Computed values

compound & symmetry & system & measured & method & remark & result \\
\hline
SrPdCu & Imma, #74 & - & - & r2SCAN & - & shear modulus of elasticity 28 GPa; modulus of elasticity in tension 75 GPa \\
CaSc$_{4}$Ge$_{3}$O$_{13}$ & P6$_{3}$, #173 & - & - & r2SCAN & - & bulk modulus 108 GPa \\
SnP$_{2}$S$_{6}$ & R3, #146 & - & - & vdW-DF-cx & - & mean atomic volume 22 Å³ per atom \\
Ni$_{3}$InSn$_{2}$ & P6/mmm, #191 & - & - & PBEsol & - & calculated electronic band gap 0.0 eV \\
GeS2 & I-42d & - & - & HSE06 & - & κ$_{L}$ along a at 300 K (HSE06, BTE) 7.21 W/m·K; lattice thermal conductivity along the b axis at 300 K from the Boltzmann transport equation with HSE06 7.21 W/m·K; HSE06 κ$_{ph}$(300 K) along the crystallographic c axis from the Peierls–Boltzmann equation 8.94 W/m·K; phonon mean free path at which the normalized cumulative κ$_{L}$ reaches 0.5 (BTE with HSE06, T = 300 K) 40.9 nm; Tr(κ$_{L}$)/3 of the isotope-pure crystal at 300 K from the phonon Boltzmann equation with HSE06 8.00 W/m·K; τ$_{4ph}$⁻¹/τ$_{tot}$⁻¹ for heat-carrying phonons at T = 300 K (HSE06, Boltzmann equation) 17.6 % \\
PbCu$_{2}$O$_{2}$ & C2/c, #15 & - & - & r2SCAN+rVV10 & - & magnetization M 0.0 μ_B/atom \\
RaCr$_{2}$O$_{6}$ & Cmcm, #63 & temperature: 300, mass of: Ra, mass: 137.3 & - & Boltzmann equation in r2SCAN+U, with Ra's mass set to 137.3 & without scattering by spins & lattice thermal conductivity along the b axis at 300 K (BTE, r2SCAN+U) with the atomic mass of one element modified 1.63 W/m·K; lattice thermal conductivity along the c axis at 300 K (BTE, r2SCAN+U, one element's mass altered) 4.65 W/m·K \\
Na2MgSnS4 & I-4 & - & - & HSE06 & - & calculated smallest direct band-gap energy E$_{g}$,dir 3.49 eV; calculated SOC-corrected band gap 3.49 eV \\
Cr$_{8}$Re (3 0 1) surface & I4/mmm, #139 & - & - & r2SCAN & - & surface formation energy 2.8 J m⁻² \\
Zr$_{3}$Cu$_{4}$Si$_{2}$ & P-62m, #189 & - & - & r2SCAN & - & bulk modulus 150 GPa \\
LiMgPO$_{4}$ (lithium magnesium phosphate) & Pnma, #62 & - & volume = 10.05 Å³/atom (diffraction) & r2SCAN+rVV10 & - & mean atomic volume 10 Å³ per atom \\
Ca$_{2}$ZnO$_{3}$ & Cmc2$_{1}$, #36 & - & - & G0W0 from r2SCAN & - & calculated smallest vertical QP gap minus fundamental QP gap (G₀W₀ without e–h interaction) 0.14 eV \\
NiMnIn2O6 & P21/c & - & - & HSE06 & - & calculated smallest direct band-gap energy E$_{g}$,dir 3.10 eV; volumetric mass density 7.06 g/cm^3; energy above the lowest-energy combination of other phases 59 meV per atom \\
Ti$_{7}$NbN$_{8}$ & Fm-3m, #225 & - & - & r2SCAN+rVV10 & - & magnetization M 0.0 μ_B/atom \\
Zn$_{2}$TeS & P-4m2, #115 & - & - & r2SCAN+rVV10 & - & mean atomic volume 24 Å³ per atom \\
Cs$_{2}$TlRuF$_{6}$ & Fm-3m, #225 & - & - & r2SCAN & - & TD-DFT optical penetration depth δ$_{p}$ at λ = 30.4 nm 21.0 nm; TD-DFT optical penetration depth δ$_{p}$ at λ = 58.4 nm 10.3 nm; reflectivity at 30.4 nm (TDDFT) 0.58 %; reflectivity at 58.4 nm (TDDFT) 6.05 % \\
monoclinic hafnium oxide & - & - & band gap = 5.7 eV (monoclinic) & DD-r2SCANH with spin-orbit coupling & - & calculated electronic band gap 6.5 eV \\
FePd$_{4}$ (0 0 1) surface & I4/m, #87 & - & - & r2SCAN & - & surface formation energy 1.8 J m⁻² \\
SnGe$_{3}$ (1 0 3) surface & P-4m2, #115 & - & - & r2SCAN & - & surface formation energy 0.9 J m⁻² \\
ZnIn$_{2}$GeN$_{4}$ & I-42m, #121 & - & - & perturbation theory (r2SCAN) & - & ε$_{inf}$ specified in the AMSET settings 7.0 \\
HfV2O6 & C2/m & start: r²SCAN & - & G0W0 from r2SCAN & - & G0W0 quasiparticle band gap (r2SCAN starting point) 1.99 eV; smallest same-spin direct gap from G0W0 on top of r²SCAN 2.04 eV; spin splitting of the conduction band edge (r2SCAN+G0W0) 0.00 eV; spin splitting ΔE$_{VBM}$ (G₀W₀/r²SCAN) 0.00 eV \\
Mn3Ga2O8 & C2/m & temperature: 300 & - & Boltzmann equation in the hybrid HSE06 & without scattering by spins & average κ$_{L}$ at 300 K (HSE06, BTE) 18.31 W/m·K; smallest principal value of the lattice thermal conductivity tensor at 300 K (HSE06) 7.50 W/m·K; lattice thermal conductivity anisotropy κ$_{max}$/κ$_{min}$ at 300 K (HSE06) 4.53 \\
Ti3NbN4 & Pm-3m & - & - & r2SCAN & - & volumetric mass density 6.18 g/cm^3; energy above the lowest-energy combination of other phases 61 meV per atom; cohesive energy per atom 6.68 eV atom⁻¹; D(E$_{F}$) 0.43 per eV per atom \\
SrTiTeO$_{6}$ & P312, #149 & - & - & r2SCAN & - & shear modulus of elasticity 47 GPa; modulus of elasticity in tension 123 GPa \\
In$_{3}$Se$_{4}$ & R-3m, #166 & - & - & phonons alone in PBEsol, at 300 K & - & electron mean free path λ (300 K) 7.9 nm \\
pyrochlore yttrium hafnate & - & - & - & the Bethe-Salpeter equation for an X-ray absorption spectrum (on r2SCAN's bands) & at one of O's 2 sites & BSE absorption cross-section at the first O K-edge peak 0.75 Mb \\
CdIn7 & Fm-3m & - & - & r2SCAN & - & Drude relaxation time at 300 K (r2SCAN, with any spin-orbit correction) 4.4 fs; resistivity due to phonon scattering at 77 K, calculated with Ziman's formula 3.08 μΩ·cm; bare plasma frequency from the r2SCAN functional, after any correction for spin-orbit effects 9.24 eV; r2SCAN phonon-limited temperature coefficient of resistivity α at 300 K with any correction for spin-orbit coupling 0.337 % per K; resistivity anisotropy ρ$_{max}$/ρ$_{min}$ (r2SCAN, with any spin-orbit correction) 1.00; minimum over directions of the phonon-limited resistivity ρ at 300 K (r2SCAN, with SOC correction if any) 12.91 μΩ·cm \\
ZnO (zinc oxide) & F-43m, #216 & - & ZnO (P63mc): static permittivity = 8.84 (300 K, for longitudinal acoustic mode) & r2SCAN & - & static relative permittivity 9 \\
rhombohedral NdIn₃(BO₃)₄ & R32 & - & - & HSE06 & 4f levels left out & calculated smallest direct band-gap energy E$_{g}$,dir 5.60 eV \\
LiNbO3-type zinc metatitanate (11-20) surface & R3c, #161 & - & - & r2SCAN+U & - & surface formation energy 1.4 J m⁻² \\
Sc$_{5}$Se$_{6}$ (1 3 1) surface & C2/m, #12 & - & - & r2SCAN & - & surface formation energy 0.5 J m⁻² \\
Tl$_{2}$SnTe$_{3}$ & Pnma, #62 & - & - & r2SCAN & - & magnetization M 0.0 μ_B/atom \\